Computed values

At the PBEsol level, the palladium cobalt rhodium oxide PdCo2RhO6 (R3, no. 146) (R3 ordered phase, 25% dissimilar pairs) shows a unit cell dimension a of 4.941 Å, a c of 13.55 Å, a ρ_calc of 7.360 g/cm^3 and a mean distance to the closest neighbouring atom of 1.917 Å. At the HSE06 level, Mn2Fe5Pd3 (P2/m) shows a net magnetization of 2.5 μ_B/atom. At the PBEsol level, Au5In2Sn2 intermetallic (P-3m1, no. 164) shows a ρ_calc of 12.49 g/cm^3, a mean distance to the closest neighbouring atom of 2.807 Å, a unit cell dimension a of 4.285 Å, a c of 12.14 Å and a Sn-site bond length averaged over the 6 nearest neighbours of 2.847 Å. Experiment gives unstrained Ga4GeO8 (C2/m) a volume of 10.84 Å³/atom (diffraction). At the PBEsol level, alpha-Ga4GeO8 (+3% [010] uniaxial strain) shows an average volume per atom of 11 Å3/atom.